First-principles data

| Formula | Symmetry | System | observed | Functional | Remark | Result |
|---|---|---|---|---|---|---|
| WO3 | Pm-3m | - | WO3 (P21/c): smallest direct gap = 3.5 eV (direct optical gap, photoelectrochemical) | DFT-HSE06 | - | computed smallest direct gap 2.815 eV |
| C2HgN2Se2 | C2/m | at 0.5 GPa | - | B1WC | - | computed smallest direct gap 3.071 eV |
| C<sub>6</sub>H<sub>11</sub>NO<sub>5</sub> | P1 | at 1 GPa | - | HSE06+D3 | - | computed smallest direct gap 6.711 eV |
| C<sub>28</sub>H<sub>22</sub>O<sub>2</sub>S<sub>4</sub> | P2<sub>1</sub>/c | - | - | HSE06+D3(BJ) | - | computed smallest direct gap 1.885 eV |
| ScBiO<sub>4</sub> | Cmmm | - | - | DFT-PBEsol | doubtful: two programs disagree under PBEsol | computed smallest direct gap 0.164 eV |
| Ba2TiSnS6 | P4mm | -2.4% biaxial strain in the (001) plane | - | MGGAC | doubtful: the gap is so narrow that the bands may be crossed or inverted | computed smallest direct gap 0.530 eV |
| C<sub>3</sub>H<sub>5</sub>N<sub>3</sub>O<sub>8</sub> | Cmc2<sub>1</sub> | -0.5% biaxial strain in the (001) plane | - | HSE06+D3(BJ) | - | computed smallest direct gap 5.626 eV |
| KHCl2 | R-3m | - | - | r²SCAN+D3(BJ) | - | computed smallest direct gap 6.262 eV |
| Ti<sub>3</sub>SnO<sub>8</sub> | P2 | - | - | DFT-PBEsol | - | computed smallest direct gap 2.525 eV |
| GaBrF | P-1 | - | - | vdW-DF | - | computed smallest direct gap 2.226 eV |
| cubic lead titanate | Pm-3m | - | - | DFT-HSE06 | - | computed smallest direct gap 2.751 eV; median energy of the optical transitions 6.625 eV |
| Cs<sub>2</sub>U<sub>2</sub>O<sub>7</sub> (cesium diuranate) | C2/m | +1.5% biaxial strain in the (001) plane | - | vdW-DF2 | - | computed smallest direct gap 1.540 eV |
| Ba2SH2 | I4/mmm | - | - | SCAN0 | - | computed smallest direct gap 4.368 eV; median energy of the optical transitions 8.155 eV |
| CsHgNO<sub>3</sub>Cl<sub>2</sub> | P6<sub>3</sub>/mmc | +0.5% biaxial strain in the (10-10) plane | unstrained CsHgNO3Cl2 (P63/mmc): band gap = 3.1 eV | HSE12s | - | computed smallest direct gap 5.286 eV |
| delafossite ScCuO<sub>2</sub> | R-3m | +1.5% biaxial strain in the (0001) plane | unstrained ScCuO2 (3-layer polytype, R-3m): optical gap = 3.88 eV (powder, UV-vis absorption spectra) | GW (G₀W₀@r²SCAN) | - | computed smallest direct gap 3.449 eV |
| Ba<sub>3</sub>Mg<sub>2</sub>Cu<sub>2</sub>Bi<sub>4</sub> | P-3m1 | +2% biaxial strain in the (0001) plane, other dimensions held | - | DFT-HSE06 | - | computed smallest direct gap 0.395 eV |
| trirutile-type MgBi<sub>2</sub>O<sub>6</sub> | - | +1.5% uniaxial strain along [110] | unstrained MgBi2O6 (P42/mnm): optical gap = 1.8 eV (diffuse reflectance) | DFT-HSE06 | - | computed smallest direct gap 1.012 eV |
| Zn4SnSiO8 | P3m1 | - | - | DD-RSH-CAM | - | computed smallest direct gap 4.535 eV |
| CsGeSb | P6<sub>3</sub>mc | - | - | DFT-HSE06 | - | computed smallest direct gap 0.536 eV |
| Zn<sub>2</sub>Pb<sub>2</sub>AsP<sub>2</sub>Sb | P1 | - | - | DFT-HSE06 | doubtful | computed smallest direct gap 0.227 eV |
| SnSeS | P-3m1 | - | - | r²SCAN+D3(BJ) | - | computed smallest direct gap 1.379 eV |
| Sc<sub>6</sub>WO<sub>12</sub> | R-3 | -1% uniaxial strain along [1-100] | - | TASK | - | computed smallest direct gap 4.282 eV |
| RbZnCoH<sub>6</sub> | P312 | - | - | DFT-HSE06 | - | computed smallest direct gap 3.796 eV |
| K<sub>5</sub>CuSb<sub>2</sub> | R-3m | - | - | sX-LDA | - | computed smallest direct gap 1.008 eV |